According to DFT-PBE, the (110) surface of TaP (I41md) (4.7 Å film) has a surface energy of 2.0 J/m².

According to HSE06@PBE, rutile germanium oxide (P4_2/mnm, tetragonal) has a calculated smallest direct gap of 3.018 eV. When GeO2 (P42/mnm) is measured, the band gap is 4.68 eV (rutile, 10 K, optical absorption).

According to rev-vdW-DF2, orthorhombic GeS (Pnma) has a volume of 21 Å³ per atom. Measurements on it find a volume of 20.48 Å³/atom (diffraction).

According to MACE-MPA-0+D3(BJ) (machine-learned potential), ordered SnSe1.25S0.75 (Cm, monoclinic) has a volume of 24 Å³ per atom.